CHGNet 0.3.0+D3(BJ) (machine-learned potential) gives ordered W0.5Mo0.5Se2 (C2/m, #12) an atomic volume of 19.9 Å³ per atom.

EAM (force field) predicts that the Al-Ag compound AlAg3 (Pm-3m, #221) has an elastic-constant Debye temperature T_D of 245.8 K.

PET-OMat-S (machine-learned potential) predicts that a (110) slab of Ir-Pt compound IrPt3 (P4/mmm, #123) (4.0 Å thick) has a surface energy of 2.01 J/m^2.

PBEsol predicts that the titanium niobium germanide TiNbGe2 (Cmmm, #65) (remark: without LO-TO splitting) has a highest optical phonon frequency at Γ of 289 cm^-1.

LDA predicts that NiAs-type titanium monosulfide has an atomic volume of 13.9 Å³ per atom. Measurements on TiS (P63/mmc) find a volume of 15.18 Å³/atom (diffraction).

revPBE predicts that a (001) slab of Ag (silver) (10.3 Å thick) has an average DOS within approximately ±0.2 eV of the Fermi level of 0.266 states/eV per atom.

PBEsol predicts that a (11-20) slab of Ni-Pt compound NiPt (R-3m, #166) (5.4 Å thick) has an average DOS within approximately ±0.2 eV of the Fermi level of 1.829 states/eV per atom, a spin polarization around the Fermi energy of -68.23 % and a largest single-site spin moment (m_max) of 0.904 μB.

r2SCAN gives a sheet of SbTaSe4 (Cm) (3 layers) an average DOS within approximately ±0.2 eV of the Fermi level of 0.273 states/eV per atom.

PBEsol gives neutral V_Sb (site 1 of 5) in Ga3Al3PSb5 (P3m1, #156) (36-atom supercell, elemental reference states) (remark: doubtful: it includes the strain energy of another functional's geometry) a defect formation enthalpy ΔH_f of 2.39 eV.

PBE predicts that neutral V_O in KBa4Sb3O (I4/mcm, #140) (36-atom supercell, elemental reference states) has a defect formation enthalpy ΔH_f of 5.28 eV.

PBEsol predicts that a (10-10) slab of C14 HfAl2 (P63/mmc, #194) (13.5 Å thick) has an average nearest-neighbour interatomic distance of 2.713 Å, a z_max − z_min of the slab's atomic positions of 12.53 Å and a minimum nearest-neighbour distance of 2.458 Å.

LDA predicts that TiSnS2Te2 (P3m1) (remark: doubtful) has an average DOS within approximately ±0.4 eV of the Fermi level of 0.402 states/eV per atom.

HSE06@PBE predicts that the (11-20) surface of RbO3Cl (R3m) (12.1 Å film) has a theoretical direct band gap of 6.728 eV.

PBEsol predicts that neutral C_Si (next to 2 C) in Si5C (Imm2, #44) (simulation box of 30 atoms) has an average DOS within approximately ±0.4 eV of the Fermi level of 0.110 states/eV per atom.

optB88-vdW predicts that As_Te in ordered CdSe0.5Te0.5 (P-4m2, #115) (doped at 1 in 8, biaxially strained by -2.4% in the (001) plane) (remark: doubtful) has a substitution energy E_sub of 1.16 eV.

PBEsol predicts that InBiC3N6 (R3c, #161) has an a of 6.410 Å and a unit-cell parameter c of 29.24 Å.